When WN (P-6m2) is measured, the bulk modulus is 383 GPa. r2SCAN predicts that WC-type tungsten mononitride has a bulk modulus K of 401 GPa.